We ran r2SCAN on Cu2MnSnTe4 (I-42m) and found that its D$_{calc}$ is 5.73 g/cm3, its energy above the lowest-energy combination of other phases is 14 meV per atom and its atomization energy per atom is 3.19 eV/atom.

We ran PBE on ReB2-type manganese diboride (no spin) and found that its bulk modulus is 284 GPa. Experiment gives MnB2 (P6/mmm) a bulk modulus of 169.9 GPa (powder, X-ray diffraction in a diamond anvil cell).

When tetragonal tetralithium silicate (I$\bar{4}$2m) is calculated with HSE06, the calculated E$_{gap}$ is 7.26 eV.

We ran r2SCAN+U on triclinic Ni$_5$In$_2$Si$_6$O$_{20}$ (P$\bar{1}$) and found that its magnetic moment per atom is 0.00 μ_B/atom.

When Ca2Mo3O8 (R3m) is calculated with r2SCAN, the D$_{calc}$ is 5.12 g/cm3, the energy above the lowest-energy combination of other phases is 5 meV per atom and the atomization energy per atom is 5.91 eV/atom.

We ran r2SCAN on Rh3CdInPb (P3m1) and found that its D$_{calc}$ is 12.13 g/cm3, its energy above the lowest-energy combination of other phases is 61 meV per atom, its atomization energy per atom is 4.01 eV/atom and its electronic density of states at the Fermi level N(E$_F$) is 0.73 per eV per atom.

When EuIr3Si2 (Imma) is calculated with PBE, the calculated E$_{gap}$ is 0.00 eV.

We ran r2SCAN on Pt2CoSi (Fmmm) and found that its D$_{calc}$ is 14.77 g/cm3, its energy above the lowest-energy combination of other phases is 139 meV per atom, its atomization energy per atom is 5.63 eV/atom and its electronic density of states at the Fermi level N(E$_F$) is 0.23 per eV per atom.

We ran r2SCAN on triclinic RbBiClF$_6$ (P$\bar{1}$) and found that its D$_{calc}$ is 4.43 g/cm3, its energy above the lowest-energy combination of other phases is 12 meV per atom and its atomization energy per atom is 3.20 eV/atom.

When Ra3Fe2O7 (Ccce) is calculated with r2SCAN+U, the magnetic moment per atom is 0.67 μ_B/atom.

We ran HSE06 on hexagonal calcium difluoride (P6$_3$/mmc) and found that its calculated direct band gap is 8.19 eV and its D$_{calc}$ is 3.46 g/cm3. Experimentally, CaF2 (Fm-3m) has a smallest direct gap of 12.1 eV (far-UV reflectance) and a density of 3.18 g/cm³ (natural).

We ran r2SCAN+rVV10 on rhombohedral Ba$_2$SbBr (R$\bar{3}$m) and found that its ΔH$_f$ is -1.79 eV/atom.